Simulation summary

TPSS predicts that Mg$_{2}$AsTe$_{2}$ (space group P6$_{3}$/mmc, #194) (pressurized to 6 GPa) has a cell volume per atom of 22.9 Å³ per atom.
GGA-PBEsol gives Cu3TaAs2I2 (space group Cmm2) an a of 8.070 Å, a unit-cell edge length b of 8.153 Å, a lattice parameter c of 5.799 Å, a theoretical density of 6.747 g/cc and a mean nearest-neighbour distance of 2.448 Å.
LDA predicts that L10 FeNi ((001) biaxial strain, ε = +1%) has a cell volume per atom of 10.5 Å³ per atom. In experiments on unstrained FeNi (P4/mmm), the volume is 11.49 Å³/atom (diffraction).
GW (G0W0 from PBE) predicts that LaZnPO (space group P4/nmm, #129) ((100) biaxial strain, ε = +1%) has a calculated bandgap energy of 1.42 eV. When unstrained LaZnPO (P4/nmm) is measured, the band gap is 1.5 eV (approximate).
GGA-PBEsol predicts that LiBe$_{2}$SiGe (space group P4/nmm, #129) (-1.5% equibiaxial strain in (001), other strain components zero) (remark: doubtful) has an average DOS within approximately ±0.2 eV of the Fermi level of 0.198 states/eV per atom.
GGA-PBEsol gives NbFeB (space group P-62m) a cell volume per atom of 10.7 Å³ per atom. When it is measured, the volume is 11.22 Å³/atom (diffraction).
LDA gives a freestanding sheet of TaTeSe an average DOS within approximately ±0.2 eV of the Fermi level of 0.909 states/eV per atom.
HSE06@PBE predicts that ordered Sn$_{0.25}$Si$_{0.75}$O$_{2}$ (space group C2/m, #12) has a calculated minimum direct band gap of 5.035 eV.
GGA-PBE gives beta-SrSi2 (space group I41/amd) an average DOS within approximately ±0.2 eV of the Fermi level of 0.310 states/eV per atom.
revPBE predicts that a freestanding sheet of molybdenum diselenide (MoSe$_{2}$) (under an in-plane biaxial strain of +1%) has a calculated minimum direct band gap of 1.280 eV.
SevenNet-0 (machine-learned potential) gives LaTiO$_{2}$Se (space group P4/mmm, #123) a bulk modulus B$_{0}$ of 141 GPa.
PET-OMAD-S (machine-learned potential) gives cubic Laves phase ScAl$_{2}$ an isotropic shear modulus μ (Hill approximation) of 60.30 GPa, a Young's modulus E in the Hill approximation of 144.7 GPa, a C$_{11}$ of 167.9 GPa, a C$_{12}$ of 36.33 GPa, a C$_{44}$ of 56.89 GPa and a Poisson's ratio (Voigt–Reuss–Hill average) of 0.199.
rev-vdW-DF2 gives zabuyelite (lithium carbonate) (space group C2/c, #15) ((001) biaxial strain, ε = +1.6%) a cell volume per atom of 10.0 Å³ per atom. In the lab, unstrained Li2CO3 (C2/c) shows a volume of 9.74 Å³/atom (diffraction).
r²SCAN gives Mg$_{5}$SSe$_{2}$Te$_{2}$ (space group Imm2, #44) (remark: doubtful) a hole eff. mass (directional harmonic avg.) of 0.771 m_e.
PET-MAD-S 1.6 (machine-learned potential) predicts that ZrTaAl$_{2}$ (space group P3m1, #156) has a formation enthalpy of -0.05 eV per atom.
MACE-MPA-0 (machine-learned potential) gives LiLaIn$_{6}$ (space group P4/mmm, #123) (uniaxial [110] strain of +3%) (remark: without LO-TO splitting) a top zone-centre optical mode of 217 cm^-1.